With vdW-DF-cx, we obtain for a (100)-oriented Zn₂NBr surface in Pna2₁ (15.5 Å slab) a computed bandgap of 1.55 eV. In experiments on bulk Zn2NBr (Pna21), the band gap is 3.28 eV.